Calculated properties

Formula & Space group & Case & Method & Calculated smallest direct gap [eV] & expt. \\
\hline
AsSbSeTe2 & R3m & nanosheet, 1-layer slab & HSE06@PBE & 1.191 & - \\
GeSi5 & Imm2 & - & HSE06@PBE & 1.667 & - \\
LiSrSb & Pnma & (0 1 0) face, 4.7 Å slab & PBEsol & 0.800 & - \\
matlockite-type SrFBr & - & (1 0 0) face, 4.2 Å slab & PBE0@PBE & 6.642 & - \\
InGa2Al2Sb5 & R3m & (11-20) face, 8.8 Å slab & r2SCAN0+D4 & 2.447 & - \\
cubic strontium fluoride & Fm-3m & - & PBE+D4 & 7.126 & - \\
thortveitite-type cadmium pyroarsenate & C2/m & - & HSE06@PBE & 3.536 & - \\
ZrSe2 & P63/mmc & sheet, 2 layers & PBE & 0.908 & bulk ZrSe2 (P-3m1): smallest direct gap = 1.61 eV \\
InGaSe2 & R3m & nanosheet, number of layers: 2 & revPBE+D3(BJ) & 1.223 & - \\
Sr2ZrSnO6 & I4/m & (1 0 0) face, 11.6 Å slab & PBE & 2.749 & - \\
InAlO3 & C2/m & - & HSE06 & 4.171 & - \\
SnSiGe2 & P63mc & (10-10) face, 7.1 Å slab, dangling bonds saturated with H & PBE & 0.747 & - \\